First-principles data

Q: What does SevenNet-l3i5 (machine-learned potential) give for Ti2Pt12ZnGa [I4/mmm, No. 139]?
A: The average volume per atom is 15 Å^3/atom.

Q: What does DFT-PBEsol give for γ-tellurium dioxide [P2_12_12_1, No. 19]?
A: The average volume per atom is 15 Å^3/atom.
When it is measured, the volume is 15.23 Å³/atom (diffraction).